At the r2SCAN meta-GGA level, ordered Al₀.₂Sc₀.₈N in R3̄m (-1% (0001) biaxial strain) shows a unit cell dimension a of 3.094 Å, a unit-cell edge length c of 38.29 Å, a theoretical density of 4.345 g/cm^3, an average nearest-neighbor distance of 2.185 Å, a shortest bond length from Al to its first coordination sphere of 2.112 Å and a longest Al bond length in the first coordination shell of 2.112 Å.
According to DFT (PBEsol), scrutinyite (PbO₂) has a unit cell dimension a of 5.084 Å, a b-axis length of 5.930 Å, a unit-cell edge length c of 5.484 Å, a theoretical density of 9.609 g/cm^3 and an average nearest-neighbor distance of 2.149 Å. As measured, it has a = 4.948, b = 5.951, c = 5.497 Å (diffraction, on the paper's own axes) and a density of 9.8 g/cm³ (α (columbite), X-ray).